DFT results

| Formula | Symmetry | System | measured | Method | Volume [Å³/atom] |
|---|---|---|---|---|---|
| Mn₂P | P6̄2m, No. 189 | without spin polarization | Mn2P (P-62m): volume 12.26 Å³/atom (diffraction) | revTPSS | 11 |
| CsCl-type AlRu | - | ε_biax = +3% in the (001) plane | unstrained AlRu (Pm-3m): volume 13.39 Å³/atom (diffraction) | CHGNet 0.3.0 (machine-learned potential) | 14 |
| zinc-blende BeSe | F-43m | - | - | PET-MAD-S 1.6+D3(BJ) (machine-learned potential) | 17 |
| BiGa₄Sb₃ | Cc, No. 9 | - | - | PET-OMat-S+D3(BJ) (machine-learned potential) | 30 |
| IMgS₂Sc | I4̄m2, No. 119 | - | - | DFT (PBEsol) | 26 |
| Nb₃Se₈Ta | P2/m, No. 10 | under uniaxial strain of +1.5% in the [100] direction | - | DFT (r2SCAN) | 23 |
| Co₉Ni₂Pt | P4/mmm, No. 123 | ε_biax = +1.5% in the (001) plane | - | EAM (force field) | 11 |
| Hg₄SSe₂Te | P4̄2m, No. 111 | - | - | Stillinger-Weber (force field) | 29 |